Simulation summary

## Mn8Ge [#139]
DFT-r2SCAN results
bulk modulus: 79 GPa

## Sc3Co3Ge2As [#189]
DFT-PBEsol results
bulk modulus: 148 GPa

## Zn2GaAlSb2Se2 [#4]
r2SCAN+rVV10 results
bulk modulus: 59 GPa

## FrRbPa2Te6 [#225]
r2SCAN+rVV10 results
bulk modulus: 45 GPa

## MnCu2 [C2/m]
DFT-r2SCAN results
bulk modulus: 128 GPa

## Co2P [#225]
r2SCAN+rVV10 results
bulk modulus: 250 GPa

## Cu3FeRh4O9 [#187]
r2SCAN+U results
bulk modulus: 193 GPa

## MoSiC2 [#186]
DFT-r2SCAN results
bulk modulus: 275 GPa

## CaMg15Si8 [#160]
DFT-r2SCAN results
bulk modulus: 53 GPa

## Mg3SbO [#221]
r2SCAN+rVV10 results
bulk modulus: 74 GPa

## Fe7Co10SnGe2 [#139]
DFT-r2SCAN results
bulk modulus: 193 GPa

## V3Si2O5(OH)4 [#157]
r2SCAN+U results
bulk modulus: 64 GPa

## Ba7Tc8O24 [Pm-3m]
DFT-r2SCAN results
bulk modulus: 186 GPa

## Ca2Mg3CdNiS7 [#166]
DFT-r2SCAN results
bulk modulus: 77 GPa

## As [#166]
r2SCAN+rVV10 results
bulk modulus: 30 GPa

## Bi2Se3 [#70]
r2SCAN+rVV10 results
bulk modulus: 29 GPa
expt.: Bi2Se3 (R-3m): bulk modulus = 32.9 GPa (powder, equation-of-state fit)